tetragonal YAg<sub>2</sub> (I4/mmm) was studied in hybrid DFT (HSE06), where its c-axis length equals 9.294 Å. Experiment gives it a = 3.701, c = 9.201 Å (MoSi2 type).
Within hybrid DFT (HSE06), monoclinic Ga<sub>4</sub>SnS<sub>7</sub> (Pc) is found to have a c-axis length of 12.571 Å. Experimentally, Ga4SnS7 (Pc) has a = 7.269, b = 6.361, c = 12.408 Å (293 K, X-ray diffraction, on the paper's own axes).
Within DFT-PBEsol, tetragonal Fe<sub>2</sub>B is found to have a c-axis length of 4.159 Å. Experimentally, it has a = 5.08, c = 4.25 Å (tetragonal).
Within DFT (r2SCAN), TlBiTe2 (R-3m) is found to have a c-axis length of 23.836 Å. Experiment gives TlBiTe2 (R-3m) a = 4.526, c = 23.116 Å (CsCl2I type).
hexagonal K<sub>2</sub>ReH<sub>9</sub> (P-62m) was studied in DFT (r2SCAN), where its c-axis length equals 5.504 Å. When K2ReH9 (P-62m) is measured, a = 9.599, c = 5.549 Å (diffraction).
Sc5Ga3 (P63/mcm) was studied in DFT-PBE, where its c-axis length equals 5.949 Å. When it is measured, a = 8.067, c = 6.036 Å (Si3Mn5 type).
tetragonal perovskite BaTiO<sub>3</sub> was studied in DFT (r2SCAN), where its c-axis length equals 4.114 Å. When it is measured, a = 3.994, c = 4.022 Å (tetragonal, polycrystal, X-ray diffraction).
Within DFT-PBE, rhombohedral LiBaB<sub>9</sub>O<sub>15</sub> (R-3c) is found to have a c-axis length of 17.245 Å. In the lab, LiBaB9O15 (R-3c) shows a = 10.964, c = 17.033 Å (293 K, diffraction).
tetragonal RbPb<sub>2</sub>Br<sub>5</sub> (I4/mcm) was studied in DFT (r2SCAN), where its c-axis length equals 14.843 Å. When RbPb2Br5 (I4/mcm) is measured, a = 8.445, c = 14.593 Å (tetragonal (NH4)Pb2Br5 type, 300 K, synchrotron X-ray powder diffraction).
Within DFT (r2SCAN), AlB2-type TiB<sub>2</sub> (P6/mmm) is found to have a c-axis length of 3.223 Å. When it is measured, c = 3.213 Å (hexagonal).
zircon DyVO<sub>4</sub> was studied in DFT-PBEsol, where its c-axis length equals 6.231 Å. In experiments on DyVO4 (I41/amd), a = 7.148, c = 6.308 Å (powder).
trigonal Zn<sub>3</sub>In<sub>2</sub>S<sub>6</sub> (P3m1) was studied in DFT (r2SCAN), where its c-axis length equals 18.242 Å. In the lab, it shows a = 3.87, c = 18.9 Å (X-ray diffraction).